Simulation summary

When Ni3V2O8 (orthorhombic kagome staircase) is measured, the bulk modulus is 139 GPa (298 K, third-order Birch-Murnaghan fit to 23 GPa, synchrotron X-ray diffraction). When Ni<sub>3</sub>V<sub>2</sub>O<sub>8</sub> (nickel orthovanadate) (P4<sub>3</sub>32, cubic) is calculated with r²SCAN+U, the B<sub>0</sub> is 135 GPa.
Experimentally, GeI2 (P-6m2) has a volume of 32.94 Å³/atom (diffraction). We ran HSE on 2H-germanium diiodide and found that its volume per atom is 39.8 Å^3/atom.
As measured, WS2 (P63/mmc) has a volume of 17.68 Å³/atom (diffraction). We ran r²SCAN+D4 on 2H-tungsten disulphide (P6<sub>3</sub>/mmc, hexagonal) and found that its volume per atom is 18.2 Å^3/atom.
When WNb<sub>5</sub>Li<sub>6</sub>OF<sub>35</sub> (P1, triclinic) is calculated with optB86b-vdW, the mass density is 3.87 g cm⁻³ and the energy relative to competing phases is 31 meV/atom.
We ran GGA-PBEsol on Zr<sub>4</sub>HfGe<sub>3</sub> (I4/mcm, tetragonal) and found that its B<sub>0</sub> is 134 GPa.
We ran r²SCAN on Fe<sub>2</sub>Mn<sub>4</sub>V<sub>5</sub> (P4/mmm, tetragonal) and found that its average energy of a set of vacancies is 2.72 eV.
We ran HSE on Be<sub>2</sub>SiCN<sub>4</sub> (Pc, monoclinic) and found that its formation energy is -0.81 eV atom⁻¹.
We ran r²SCAN on AlCo<sub>2</sub>Nd (C2/m, monoclinic) (remark: 4f moments left out) and found that its net spin moment is 0.00 Bohr magnetons per atom.
When VCd<sub>2</sub>Hg<sub>6</sub>K<sub>3</sub>S<sub>12</sub> (I222, orthorhombic) is calculated with r²SCAN+rVV10, the formation energy is -0.60 eV atom⁻¹.
We ran QSGW on Y<sub>2</sub>Se<sub>3</sub> (yttrium sesquiselenide) (Immm, orthorhombic) and found that its theoretical bandgap energy is 3.05 eV.
We ran r²SCAN on HfAs<sub>2</sub>O<sub>7</sub> (hafnium pyroarsenate) (P2<sub>1</sub>/c, monoclinic) and found that its theoretical bandgap energy is 4.98 eV.
We ran r²SCAN on a (20-1) slab of Y<sub>2</sub>La<sub>4</sub>O<sub>9</sub> (C2/m, monoclinic) (atoms: as cut) and found that its E<sub>vac</sub> − E<sub>VBM</sub> (semilocal DFT) is 6.56 eV and its semi-local DFT electron affinity (EA) is 2.66 eV.